DFT results

Formula, Space group, System, measured, Theory, Remark, Result
LaSbTe, No. 129, (001) slab, -, RPBE, -, DFT-RPBE adsorption energy E_ads of N 2.00 eV
Al5Ba, No. 191, (20-21) slab, -, r2SCAN+rVV10, -, vacuum work function 3.23 eV
1T-TaSe2, P-3m1, -, TaSe2 (P63/mmc): volume 21.75 Å³/atom (diffraction), r2SCAN+rVV10, -, volume 22.2 Å³ per atom
BiRh23Nb8, No. 123, -, -, r²SCAN, -, formation energy per atom -0.52 eV per atom
InCd2CuS4, No. 121, -, -, "the study of doping limits (r2SCAN, against HSE06's band edges)", -, p-type Fermi level limit above E_v 0.57 eV; n-type doping limit below the conduction band minimum -0.06 eV
Ti4ON4, I4/m, (001) surface, -, r2SCAN+rVV10, -, vacuum work function 3.53 eV
Sm3SbO3, No. 12, -, -, HSE06, 4f levels left out, calculated bandgap energy 1.05 eV
Mg18Zn8WO27, R-3m, -, -, r²SCAN, -, formation energy per atom -2.41 eV per atom
Mg2TeSe, R3m, As on Te's site, -, "the study of a defect (r2SCAN+rVV10, along one configuration coordinate)", -, defect luminescence FWHM at 300 K 0.36 eV; Huang–Rhys parameter S of the defect center 14.0
NiBiO4, No. 109, -, -, HSE06, -, net spin moment 0.17 μB per atom
ZrCa2Si4O12, No. 11, -, -, r²SCAN, -, volume 13.5 Å³ per atom
Nb3TiO6, No. 148, (10-11) slab, -, r²SCAN, with the H2O split, adsorption energy of H2O at a cation site -1.54 eV; adsorption energy difference (CO minus H2O) at a metal or metalloid cation site 0.89 eV
NZP-type KZr2As3O12, -, -, -, HSE06, -, calculated bandgap energy 6.29 eV
ε1-copper germanide, No. 59, (011) slab, -, GGA-PBEsol, -, surface energy γ 1.27 J/m2
Nb3Ge (niobium-germanium), No. 86, -, -, r2SCAN+rVV10, -, formation energy per atom -0.39 eV per atom
SmRh3, P63/mmc, -, -, r²SCAN, -, volume 17.4 Å³ per atom
Sn4CoPr2, No. 38, -, -, r2SCAN+rVV10, -, volume 25.2 Å³ per atom
BiGdTe3, No. 160, -, -, r²SCAN, -, formation energy per atom -0.93 eV per atom
AgCr3O8, C2/m, (001) surface, -, r2SCAN+rVV10, about 1.2 eV more on a face of like energy, depth of the conduction band minimum below the vacuum level in semilocal DFT 4.48 eV; depth of the valence band maximum below the vacuum level in semilocal DFT 5.69 eV
Zn7Hg8CuO16, No. 12, -, -, r2SCANh, the magnetic order is undecided, maximum magnetic moment on an individual atom 0.73 μB; μ_0M 0.00 T
AgPt5Si, No. 123, (001) slab, -, the study of adsorption in the RPA (on RPBE's orbitals and structures), -, RPA energy of atop CO relative to its most stable non-atop site -0.24 eV; RPA energy of H at the top site relative to its most stable non-top site 0.05 eV
BaSn2P2, R-3m, -, -, r²SCAN, -, ρ 5.20 g/cc; energy above the convex hull of competing phases 23 meV/atom; cohesive energy E_c 3.64 eV per atom
BaTe2O6, No. 63, -, -, GGA-PBEsol, -, net spin moment 0.00 μB per atom
Hg4Se3S, No. 31, (230) slab, -, r2SCAN+rVV10, perhaps lowered by a distortion, surface energy γ 0.25 J/m2